Simulation summary

rVV10 gives NaGe3P3 [Pmc21] an E_f of -0.19 eV/atom.
MS2 gives Pb3Bi(PO4)3 [Cc] an E_f of -1.92 eV/atom.
B3LYP predicts that Nb2Tl4S11 [P-1] (lattice parameters and atomic positions from r2SCAN+rVV10) has a theoretical smallest direct band-gap energy E_g,dir of 2.33 eV.
RPBE gives Cr [Im-3m] an isotropic modulus of rigidity of 120 GPa, an isotropic Young's modulus of 279 GPa, a ν_iso of 0.166, a C11 of 367 GPa, a C12 of 24.8 GPa and a C13 of 24.8 GPa. As measured, it has a shear modulus of 115.3 GPa (bcc), a Young's modulus of 279 GPa (300 K, bulk), a Poisson's ratio of 0.21 (polycrystal, 295 K), a C11 of 350 GPa (single crystal, 300 K) and a C12 of 67.8 GPa (single crystal, 293 K).
hybrid DFT (HSE06) gives Hg3AsS4Cl [P63mc] a mean atomic volume of 25.9 Å^3/atom.
MS2 gives scheelite-type MoSrO4 an E_f of -2.59 eV/atom. Experimentally, MoSrO4 (I41/a) has a formation enthalpy of -370 kcal/mol (298 K).
SCAN gives B1 CaTe an isotropic modulus of rigidity of 26.4 GPa, an isotropic Young's modulus of 65.0 GPa, a ν_iso of 0.229, a C11 of 90.2 GPa, a C12 of 14.9 GPa and a C13 of 14.9 GPa.
DFT (PBEsol) predicts that scheelite-type MoBaO4 has a unit-cell edge length a of 5.574 Å and a c of 12.637 Å. Experiment gives it a = 5.56, c = 12.76 Å (scheelite).
r2SCANh gives ZnO (remark: the highest polar mode's) a TO phonon wavenumber at the Brillouin zone centre of 406 cm⁻¹. As measured, it has a zone-centre TO phonon of 413 cm⁻¹ (reflectance).
r2SCAN+rVV10 with independent particles and HSE06's gap, where absorption reaches 1 per μm predicts that trigonal Cs3Sb2Cl9 [P321] (lattice parameters and atomic positions from r2SCAN+rVV10) (remark: by direct transitions alone, 0.14 eV above the indirect gap) has a theoretical optical (excitonic) gap of 3.03 eV. Experimentally, it has a band gap of 2.96 eV (powder, diffuse reflectance).
r2SCAN+rVV10 gives CrSc3O6 [R-3] a mean atomic volume of 11.3 Å^3/atom.
DFT-LDA predicts that Zn3In2S6 [P3m1] has a theoretical E_g of 0.16 eV. Measurements on it find a band gap of 2.8 eV (optical absorption).